{"formula": "chalcopyrite MgN2Si", "case": "(110) surface plane, slab thickness = 8.2 Å", "xc": "HSE06@PBE", "calculated minimum direct energy gap [eV]": 3.903, "experiment": "MgN2Si (Pna21): smallest direct gap = 6.35 eV (film, optical transmittance)"}
{"formula": "MgTe", "case": "(10-10)-oriented film, roughly 12 Å in thickness, outermost Te sites occupied by Se", "xc": "HSE06@PBE", "calculated minimum direct energy gap [eV]": 3.205}
{"formula": "SnGeSi6O16", "sg": "C2/m", "xc": "r2SCAN", "remark": "doubtful: it includes the strain energy of another functional's geometry", "formation enthalpy [eV/atom]": -2.6}
{"formula": "triclinic F12MnSb2", "sg": "P-1", "xc": "LAK", "total magnetic moment per atom [Bohr magnetons per atom]": 0.3}
{"formula": "orthorhombic TaW3", "sg": "Cmmm", "case": "(010) surface plane, slab thickness = 4.5 Å", "xc": "PBEsol", "N(E) within ~0.2 eV of EF [states/eV per atom]": 1.174}
{"formula": "trigonal Al2AsGaSr", "sg": "P3m1", "case": "(11-20) surface plane, slab thickness = 6.4 Å", "xc": "LDA", "remark": "doubtful: it includes the strain energy of another functional's geometry", "surface energy [J/m²]": 0.8}
{"formula": "hexagonal Al3B3N3P2Sb", "sg": "P-62m", "xc": "vdW-DF-cx", "remark": "doubtful: it includes the strain energy of another functional's geometry", "formation enthalpy [eV/atom]": -0.3}
{"formula": "monoclinic AlGaPSb", "sg": "Cm", "xc": "PBEsol", "mh* (harmonic average over directions) [m_e]": 0.162, "enthalpy of mixing ΔH_mix from the Cm end members GaAlP2 and GaAlSb2 [meV per atom]": 60.17}
{"formula": "tetragonal ordered Ge2.5Si0.5N4", "sg": "I-4", "xc": "revPBE+D3(BJ)", "K0 [GPa]": 186}
{"formula": "ordered InSe0.5S0.5", "case": "nanosheet", "xc": "PBEsol", "remark": "doubtful", "ionization potential (IP) [eV]": 6.3}
{"formula": "rhombohedral ordered Sn0.25Ge0.75", "sg": "R3m", "case": "(11-20) surface plane, 4.2 Å layer with hydrogen surface passivation", "xc": "r²SCAN+D3(BJ)-ATM", "ionization potential (IP) [eV]": 5.1}
{"formula": "hexagonal MnTe", "sg": "P6_3/mmc", "xc": "LDA", "remark": "not the ground state", "N(E) within ~0.4 eV of EF [states/eV per atom]": 1.230, "spin polarization P close to the Fermi level [%]": -46.25, "maximum atom-resolved spin moment [Bohr magnetons]": 3.204, "experiment": "ordered moment = 4.62 μB (for Mn, at 2 K, by neutron diffraction, on a single crystal)"}
{"formula": "trigonal Ga4S2SeTe", "sg": "P3m1", "case": "neutral antisite Ga on the Te sublattice, 32-atom supercell, referenced to the pure elements", "xc": "LDA", "E_form [eV]": 1.8}
{"formula": "rhombohedral PbS2Sn", "sg": "R-3m", "case": "(10-10) surface plane, slab thickness = 4.8 Å", "xc": "PBE", "remark": "doubtful: it includes the strain energy of another functional's geometry", "surface energy [J/m²]": 0.3}
{"formula": "tetragonal CaO8SrW2", "sg": "I-4", "xc": "SevenNet-l3i5 (machine-learned potential)", "K0 [GPa]": 65}
{"formula": "GaS", "case": "neutral Ga vacancy in a sheet, 36-atom cell", "xc": "PBEsol", "remark": "doubtful", "ionization potential (IP) [eV]": 6.1}
{"formula": "Ru2Br3I3", "sg": "Amm2", "case": "Se substituting for I (site 2 of 2), 1 in 12", "xc": "PBE+D3(BJ)", "unit-cell edge length a [Å]": 5.978, "lattice constant b [Å]": 11.48, "lattice constant c [Å]": 6.614, "doped-site bond distance d_avg, averaged over the 2 nearest neighbours [Å]": 2.346, "per-atom volume change ΔV/V0 [%]": -0.826}
{"formula": "AgGaTe2", "sg": "I-42d", "case": "(110) surface, 6.7 Å film", "xc": "LDA", "E_vac − E_CBM [eV]": 4.7}
{"formula": "rutile GeO2", "sg": "P4_2/mnm", "case": "neutral missing Ge atom, Ge-rich limit, 24-atom supercell", "xc": "PBE", "remark": "doubtful: it includes the strain energy of another functional's geometry", "E_form [eV]": 11.1}
{"formula": "Ga5P2As3", "sg": "Cm", "case": "(010) surface, 3.9 Å film", "xc": "HSE06@PBE", "E_vac − E_CBM [eV]": 3.4}
{"formula": "monoclinic ordered GaP0.6As0.4", "sg": "Cm", "case": "neutral missing As atom (site 2 of 2), 30-atom supercell, referenced to the pure elements", "xc": "MACE-MPA-0 (machine-learned potential)", "E_form [eV]": 2.5}
{"formula": "orthorhombic CoNiSi2Ti2", "sg": "Pmn2_1", "xc": "PET-OMat-S (machine-learned potential)", "K0 [GPa]": 169}
{"formula": "rhombohedral ordered Sn0.5Ge0.25Si0.25", "sg": "R3m", "case": "(11-20) surface plane, 8.6 Å layer with hydrogen surface passivation", "xc": "PBE", "E_vac − E_CBM [eV]": 3.6}
{"formula": "trigonal As3In6P2Sb", "sg": "P31m", "xc": "PBEsol0", "remark": "doubtful: it includes the strain energy of another functional's geometry", "enthalpy of mixing ΔH_mix from the P3m1 end members In2AsSb and In2AsP [meV per atom]": -3.054}